N3NbTa2 [P-6], +1.5% (0001) biaxial strain by PBEsol -> volume 11.5 A^3/atom
AlInPSb [P21/m], +2% (001) biaxial strain by r²SCAN -> calculated band gap 0.00 eV
beta-PbO [Pbcm], +1% uniaxial strain along [010] by HSE06 -> calculated band gap 2.97 eV; vs experiment: unstrained PbO (massicot, Pbcm): band gap = 2.8 eV
AuPd5Sn4 [Immm] by r²SCAN -> ΔE_f -0.37 eV per atom
Ni2Ti [Fd-3m] by r²SCAN -> density of electronic states g(E) within roughly 0.2 eV on either side of the Fermi level 1.192 states/eV per atom
LuSnY [P4/nmm] by PET-OMAD-S (machine-learned potential) -> bulk modulus K 60 GPa
Hf5N4 [R-3m] by v2-sregTM -> density of electronic states g(E) within roughly 0.2 eV on either side of the Fermi level 0.452 states/eV per atom
AlAsIn4Sb4 [R3m] by PET-OMAD-S (machine-learned potential) -> bulk modulus K 46 GPa
Co3Fe [P-6m2] by PBEsol -> density of electronic states g(E) within roughly 0.2 eV on either side of the Fermi level 1.139 states/eV per atom, Fermi-surface average of v_F 2.524 10⁵ m/s, spin polarization around the Fermi energy -32.23 %, maximum spin magnetic moment on a single atom 2.134 μ_B
C6H14N8NiO2 [P21/c], under 8 GPa by r2SCAN+rVV10 -> distance from H to its farthest first-shell neighbor 1.086 Å, change in cell volume -19.60 %
AlAs4B3 [R3m] by OFR2 -> calculated band gap 0.24 eV
K2CaI4 [I4/mmm] by MS-B86bl -> directional harmonic mean hole mass ⟨1/m_h*⟩⁻¹ 1.749 mₑ
TaMo3S5Te3 [Pm] by r2SCAN+D3(BJ) -> density of electronic states g(E) within roughly 0.4 eV on either side of the Fermi level 0.360 states/eV per atom
Ag3AuSb4Te4 [P-1], P-1 atomic arrangement with 50% mixed pairs by PBEsol -> calculated band gap 0.00 eV
MoPd [Pm-3m] by PBEsol -> density of electronic states g(E) within roughly 0.2 eV on either side of the Fermi level 1.697 states/eV per atom, Fermi-surface average of v_F 3.403 10⁵ m/s, relative energy E_rel (reference: Pmma structure) 500.7 meV/atom
GdRbS2 [P63/mmc] by PBEsol+SOC -> calculated band gap 1.64 eV; vs experiment: GdRbS2 (R-3m): band gap = 3.86 eV (doped, band edge in photoluminescence excitation)